1. rhombohedral AlBNSb (R3m, No. 160): LAK density of states within about 0.2 eV of the Fermi level 0.144 states/eV per atom
2. monoclinic TlPbI2Br (P2_1/m, No. 11): MACE-MPA-0 (machine-learned potential) volume 47.1 Å³ per atom
3. HfPtS4 (P2/m), -3.6% biaxial strain in the (100) plane, other dimensions held: rev-vdW-DF2 calculated smallest direct gap 0.755 eV
4. CrOCl, sheet: GGA-PBEsol electron effective mass 0.95 electron masses
5. CdHgSTe (R3m), at 1 GPa: r²SCAN (remark: without LO-TO splitting) highest zone-center phonon 262 cm⁻¹
6. SnPtS4, free-standing 2D crystal: HSE06 electron affinity 4.64 eV
7. orthorhombic ZrSnO4 (Cmmm, No. 65): GGA-PBEsol lowest optical phonon at the zone centre (negative if imaginary) 118.2 cm⁻¹
8. LiH2N (I-4): PBE+D3(BJ) lattice constant a 4.853 Å, lattice constant c 10.11 Å, density 1.282 g/cm³, mean distance to the nearest neighbour 1.284 Å, shortest distance from Li to another atom 2.022 Å; vs expt.: a = 5.034, c = 10.256 Å (tetragonal), density = 1.178 g/cm³ (tetragonal)
9. wurtzite gallium(III) nitride, -2.4% [1-100] uniaxial strain: GGA-PBEsol calculated smallest direct gap 1.833 eV; vs expt.: unstrained GaN (P63mc): band gap = 3.39 eV (300 K)
10. trigonal HfZrCrN3 (P3m1, No. 156), -0.75% [1-100] uniaxial strain: PET-OMat-S (machine-learned potential) energy relative to the unstrained cell 0.635 meV/atom, uniaxial stress, positive in tension -2.564 GPa
11. tetragonal ZrAu2 (I4/mmm, No. 139): LDA (remark: doubtful: it includes the strain energy of another functional's geometry) formation energy -0.63 eV per atom
12. rutile (titania): GFN1-xTB (tight binding) volume 9.3 Å³ per atom; vs expt.: volume = 10.40 Å³/atom (diffraction)
13. W2SeTe3 (P3m1): rev-vdW-DF2 volume 24.3 Å³ per atom
14. orthorhombic Na2GdSi4 (Ima2, No. 46): PBE+U formation energy -0.07 eV per atom
15. trigonal BeZnS2 (P3m1, No. 156), under biaxial strain of +3% in the (0001) plane: GW (G0W0@PBE) calculated smallest direct gap 4.347 eV
16. hexagonal AlN (aluminium nitride) (P6_3/mmc, No. 194): LDA calculated smallest direct gap 2.842 eV; vs expt.: AlN (F-43m): smallest direct gap = 5.93 eV (film, spectroscopic ellipsometry)